Simulation summary

* Pb2HfRuO6 (P4/mmm), under an applied pressure of 9 GPa: AM05 density of states within about 0.2 eV of the Fermi level 0.364 states/eV per atom, spin polarisation near the Fermi level 5.16 %, largest spin moment on one atom 0.864 μB
* HfTaSi2 (Immm), on the lattice of TiTaSi2: DFT (PBEsol) density of states within about 0.2 eV of the Fermi level 0.397 states/eV per atom, mean Fermi velocity 6.834 10⁵ m/s
* Pt3Se2Te4 (Cm): optB88-vdW density of states within about 0.2 eV of the Fermi level 0.338 states/eV per atom
* TiPtS<sub>4</sub> (#164): DFT (PBEsol) density of states within about 0.2 eV of the Fermi level 0.195 states/eV per atom
* PtNi3Al4 (Pm), +2% uniaxial strain along [010]: DFT (PBEsol) density of states within about 0.2 eV of the Fermi level 0.364 states/eV per atom, energy relative to the unstrained cell 3.343 meV/atom, uniaxial stress, positive in tension 4.141 GPa
* Ag5CuGe2 (Pm), on the lattice of Ag5CuSn2: DFT (PBEsol) (remark: doubtful: the k-mesh, or the interpolation on it, may be too coarse) density of states within about 0.2 eV of the Fermi level 0.282 states/eV per atom
* MnSnSe<sub>3</sub> (#146), +1% uniaxial strain along [0001]: WC density of states within about 0.2 eV of the Fermi level 0.416 states/eV per atom, spin polarisation near the Fermi level 13.98 %, largest spin moment on one atom 4.092 μB
* CdSiBi<sub>2</sub> (#156): DFT (LDA) (remark: doubtful) density of states within about 0.2 eV of the Fermi level 0.450 states/eV per atom
* TiCo2Al (P4/mmm), -4.5% uniaxial strain along [001]: DFT (r2SCAN) density of states within about 0.2 eV of the Fermi level 0.289 states/eV per atom, mean Fermi velocity 4.376 10⁵ m/s, spin polarisation near the Fermi level 86.97 %, largest spin moment on one atom 0.832 μB, energy relative to the unstrained cell 19.12 meV/atom, uniaxial stress, positive in tension -12.05 GPa; vs measured: unstrained TiCo2Al (Fm-3m): ordered moment 0.35 μB (for Co)
* Sr<sub>2</sub>ZrRuO<sub>6</sub> (#87), -4.5% biaxial strain in the (001) plane, other dimensions held: DFT (PBEsol) (remark: doubtful: the average over energy may be far from the value at the Fermi level itself, and can even change the other way) density of states within about 0.2 eV of the Fermi level 0.266 states/eV per atom
* TiTaRu<sub>2</sub> (#225): DFT (PBEsol) (remark: doubtful) density of states within about 0.2 eV of the Fermi level 0.829 states/eV per atom
* Au<sub>2</sub>Ag (#194), on the lattice of Au2In: DFT (LDA) density of states within about 0.2 eV of the Fermi level 0.276 states/eV per atom